{"formula": "CuZr32Te31", "sg": "Cm", "xc": "r2SCAN", "remark": "the magnetic order is undecided", "maximum local magnetic moment [μB]": 0.28, "saturation magnetisation μ_0M_s [T]": 0.00, "modulus of the electron spin polarization P(EF) [%]": 0.00, "energy of the lowest non-ferromagnetic order relative to the ferromagnetic state [meV per magnetic atom]": -3}
{"formula": "Sc₆MnSb₂", "sg": "P6̄2m", "xc": "r2SCAN", "average volume per atom [Å³ per atom]": 22.9}
{"formula": "Ti₅VC₅", "sg": "C2/m", "case": "Pd interstitial", "xc": "r2SCAN", "binding energy (BE) of one additional Pd atom [eV]": -3.52, "change in cell volume induced by one extra palladium atom [Å³]": 12.8, "M_tot(host cell + one Pd atom) − M_tot(host cell) [μB]": 0.00}
{"formula": "wurtzite cadmium(II) sulfide", "xc": "r²SCAN+rVV10", "calculated density [g/cm³]": 4.79, "formation energy with respect to competing phases [meV/atom]": -395, "crystal binding energy relative to isolated atoms [eV per atom]": 2.99, "expt.": "density 4.82 g/cm³ (300 K), cohesive energy 132 kcal/mol"}
{"formula": "Li₂ZrTeO₆", "sg": "R3", "case": "(21̄1̄3)-oriented surface", "xc": "r2SCAN", "specific surface energy [J/m²]": 1.44}
{"formula": "alpha-Ta2C", "sg": "P-3m1", "case": "no spin", "xc": "r2SCAN", "average volume per atom [Å³ per atom]": 13.8, "expt.": "Ta2C (P-3m1): volume 13.77 Å³/atom (293 K, diffraction)"}
{"formula": "Sc₂TiO₅", "sg": "C2/m", "xc": "r²SCAN+rVV10", "calculated density [g/cm³]": 3.62, "crystal binding energy relative to isolated atoms [eV per atom]": 7.13}
{"formula": "HfZr₃CN₃", "sg": "Pm3̄m", "xc": "r2SCAN", "calculated density [g/cm³]": 8.62, "formation energy with respect to competing phases [meV/atom]": 30, "crystal binding energy relative to isolated atoms [eV per atom]": 7.40, "density of states at the Fermi energy [per eV per atom]": 0.29}
{"formula": "V₄C", "sg": "I4₁/amd", "xc": "r2SCAN", "surface energy of the most stable facet and termination in the C-rich limit [J/m²]": 2.71, "C-rich-limit work function ϕ of the energetically favoured termination of the easiest-to-form face [eV]": 4.73}
{"formula": "SrNdNi2Ge4", "sg": "Amm2", "case": "(111) surface, no spin", "xc": "r2SCAN", "specific surface energy [J/m²]": 1.08}
{"formula": "CdGa4P4S", "sg": "R3m", "xc": "r²SCAN+rVV10", "magnetic moment [μB/atom]": 0.00}
{"formula": "ZrGe₂O₆", "sg": "Pbcn", "xc": "r²SCAN+rVV10", "calculated density [g/cm³]": 6.22, "formation energy with respect to competing phases [meV/atom]": 32, "crystal binding energy relative to isolated atoms [eV per atom]": 5.99}
{"formula": "MgGa₂SiN₄", "sg": "I4̄2m", "xc": "an optimally tuned hybrid (PBE-based)", "optimally tuned short-range exact-exchange fraction [%]": 24.6, "spread of the WF selected for tuning [Å²]": 1.37}
{"formula": "CoHF₃", "sg": "P2₁/c", "xc": "r²SCAN+rVV10", "maximum local magnetic moment [μB]": 2.60, "saturation magnetisation μ_0M_s [T]": 0.00, "energy of the lowest non-ferromagnetic order relative to the ferromagnetic state [meV per magnetic atom]": -31}
{"formula": "BaMn₂O₄", "sg": "P2₁/c", "xc": "r²SCAN+rVV10", "magnetic moment [μB/atom]": 0.00}
{"formula": "Mg₇ReO₆(O₂)₅", "sg": "P1", "xc": "PBE0", "remark": "the magnetic order is undecided", "maximum local magnetic moment [μB]": 0.58, "saturation magnetisation μ_0M_s [T]": 0.05, "energy of the lowest non-ferromagnetic order relative to the ferromagnetic state [meV per magnetic atom]": 1}